DFT (PBEsol) run on ordered Mg₃In₀.₅Al₀.₅ [P4/mmm] finished: formation enthalpy = -0.05 eV/atom
r²SCAN+D3(BJ) run on NbTaHf₂S₄Se₄ [C2/m] finished: formation enthalpy = -1.36 eV/atom
DFT (PBEsol) run on vanadium niobium nitride (VNb₅N₆) [R32] finished: formation enthalpy = -1.31 eV/atom
DFT-LDA run on intermetallic LaCdGa₂Al [I4̄m2] finished: formation enthalpy = -0.50 eV/atom
r2SCAN meta-GGA run on Ag₂Na₃F₄Br [Cm] finished: formation enthalpy = -1.97 eV/atom
MACE-MPA-0 (machine-learned potential) run on IrGe [P213] finished: formation enthalpy = -0.16 eV/atom; vs lab value: IrGe (Pnma): formation enthalpy -66.21 kJ/mol (direct synthesis calorimetry)
WC run on yttrium gold sulfide (YAuS₂) [R3̄m] finished: formation enthalpy = -1.29 eV/atom
DFT-LDA run on intermetallic Ta₅Pd₂ [I4/mmm] (remark: doubtful: it includes the strain energy of another functional's geometry) finished: formation enthalpy = -0.21 eV/atom
SG4 run on HgZn4Te5 [Imm2] finished: formation enthalpy = -0.30 eV/atom
DFT-LDA run on barium magnesium selenide (BaMgSe₂) [Pmmn] finished: formation enthalpy = -1.66 eV/atom
DFT (PBEsol) run on copper tin oxide (CuSnO₃) [Pnma] finished: formation enthalpy = -1.09 eV/atom
DFT-LDA run on NaKCs₂OAt₂ [Immm] finished: formation enthalpy = -1.41 eV/atom
WC run on intermetallic Pd₄CuAl₃ [P4/mmm] (remark: doubtful: it includes the strain energy of another functional's geometry) finished: formation enthalpy = -0.75 eV/atom
DFT (PBEsol) run on BiY₂SbS₆ [Pm] finished: formation enthalpy = -1.23 eV/atom
HSE06 hybrid DFT run on intermetallic PdAu₃ [Pmm2] (remark: doubtful: it includes the strain energy of another functional's geometry) finished: formation enthalpy = -0.07 eV/atom; vs lab value: PdAu3 (alloy, Fm-3m): formation enthalpy -32 kJ/mol, or -0.082 eV/atom (298 K, direct reaction calorimetry)
DFT (PBEsol) run on NbTa₂CN₂ [Imm2] finished: formation enthalpy = -0.99 eV/atom
DFT-LDA run on TiZrNSe [P6̄m2] (remark: doubtful: it includes the strain energy of another functional's geometry) finished: formation enthalpy = -1.75 eV/atom
vdW-DF3-opt1 run on vanadium titanium carbide (V₃TiC₄) [Cmmm] finished: formation enthalpy = -0.67 eV/atom
DFT-LDA run on Cs4Ca4SbPAs2 [I4mm] finished: formation enthalpy = -0.91 eV/atom
WC run on Sr₂LiPO [P4/mmm] (remark: doubtful: it includes the strain energy of another functional's geometry) finished: formation enthalpy = -1.66 eV/atom
DFT (PBEsol) run on intermetallic Zr₆HfAl [P6̄m2] finished: formation enthalpy = -0.12 eV/atom
rVV10 run on NbOI₂ [C2/m] finished: formation enthalpy = -1.63 eV/atom
HSE06 hybrid DFT run on W₃Se₂Te₄ [P3m1] (remark: doubtful: it includes the strain energy of another functional's geometry) finished: formation enthalpy = -0.26 eV/atom
r²SCAN+D3(BJ)-ATM run on yttrium scandium gallium nitride (YScGa₂N₄) [C2/m] finished: formation enthalpy = -1.10 eV/atom